Calculated properties

When beta-gallium(III) oxide (C2/m) is calculated with PBEsol, the average volume per atom is 10.6 A^3/atom. In experiments on it, the volume is 10.44 Å³/atom (273 K, diffraction).